Simulation summary

Q: What does HSE06 give for Fe2Ge3 [P-4c2]?
A: The calculated Eg is 0.15 eV.

Task: estimate the an optimally tuned hybrid with spin-orbit coupling result for orthorhombic ordered In0.5Ga0.5P [Pna2_1, #33].
Answer: calculated Eg 1.98 eV
As measured, In0.5Ga0.5P (alloy, F-43m) has a band gap of 1.9 eV (298 K, direct, random alloy (disordered Ga/In)).

Q: What does r2SCAN+rVV10 give for trigonal Au3 Nb1 Te4 [P-3m1, #164]?
A: The calculated Eg is 0.00 eV.

Q: What does DD-r2SCANH with spin-orbit coupling give for ZnGa2GeN4 [Pc]?
A: The calculated Eg is 3.51 eV.
Experimentally, ZnGa2GeN4 (alloy, P63mc) has a band gap of 3.02 eV.